Crystal	Symmetry	Case	Theory	Remark	Result	measured
zinc-blende GeSi	-	+0.75% biaxial strain in the (001) plane	DFT-PBE	-	computed smallest direct gap 1.518 eV	-
low cristobalite (silicon(IV) oxide)	-	-1.5% biaxial strain in the (001) plane	rigid-ion Morse (force field)	-	volume 12.9 Å³ per atom	unstrained SiO2 (P41212): volume 14.27 Å³/atom (diffraction)
C6GeSi5	P3m1, trigonal	-	DFT-HSE06	-	computed band gap 2.67 eV	-
rock-salt strontium monosulfide	Fm-3m, cubic	+3.6% biaxial strain in the (110) plane	DFT-PBE	-	density 3.395 g/cm³; mean distance to the nearest neighbour 3.055 Å; shortest distance from S to its first shell of neighbours 3.055 Å; longest distance from S to its first shell of neighbours 3.140 Å; strain normal to the (110) plane -2.061 %	unstrained SrS (Fm-3m): density 3.643 g/cm³
Cu2GaO4Sc	P-3m1, trigonal	-	DFT-PBE	-	elastic constant C33 395.4 GPa; elastic constant C44 24.08 GPa; Poisson's ratio (Hill average) 0.342; longitudinal speed of sound in a polycrystal 6.274 km/s; transverse speed of sound in a polycrystal 3.072 km/s; elastic Debye temperature 445.1 K	-
BaPb2S3	P-3m1	-	PET-OMat-S (machine-learned potential)	without LO-TO splitting	top optical phonon 230 cm⁻¹	-
copper(I) gallium oxide (CuGaO2)	R3m, rhombohedral	-1.5% biaxial strain in the (0001) plane	DFT-PBEsol	-	volume 11.7 Å³ per atom	unstrained CuGaO2 (R-3m): volume 11.32 Å³/atom (diffraction)
CoPtPdMn	Pmmm	-1.6% uniaxial strain along [010]	DFT-PBE	-	longest distance from Co to its first shell of neighbours 2.712 Å; mean transverse strain 0.606 %	-
lead zirconate titanate 50/50 (Pb2ZrTiO6)	Pmm2, orthorhombic	-0.5% biaxial strain in the (001) plane	DFT-r2SCAN	-	longest distance from O to its first shell of neighbours 2.112 Å	-
tetragonal strontium titanium trioxide	I4/mcm, tetragonal	-1.2% biaxial strain in the (001) plane	mBJ	doubtful	hole mass (harmonic mean over directions) 1.745 m_e	-
FeNiSb6	C2/m	-	DFT-PBE	-	lattice constant a 12.92 Å; lattice constant b 9.152 Å; lattice constant c 9.149 Å; β of the conventional cell 134.9 °	-
MgO2Zn	P3m1, trigonal	-	DFT-PBEsol	-	bulk modulus 131 GPa	-
HfTa4C5	R-3m	+0.5% biaxial strain in the (0001) plane	PET-OMAD-S (machine-learned potential)	-	energy relative to the unstrained cell 0.819 meV/atom; mean in-plane stress, positive in tension 2.327 GPa	-
B2 PtTi	Pm-3m	-	DFT-PBE	-	volume 16.1 Å³ per atom	volume 16.26 Å³/atom (diffraction)
Cs6CoZnCl10	I-42m	at 1.5 GPa	DFT-PBEsol	-	largest spin moment on one atom 2.300 μB	-
AlGaO3	R3, rhombohedral	-	DFT-PBE	-	density 5.105 g/cm³; mean distance to the nearest neighbour 1.904 Å; lattice constant a 4.939 Å; lattice constant c 26.74 Å	-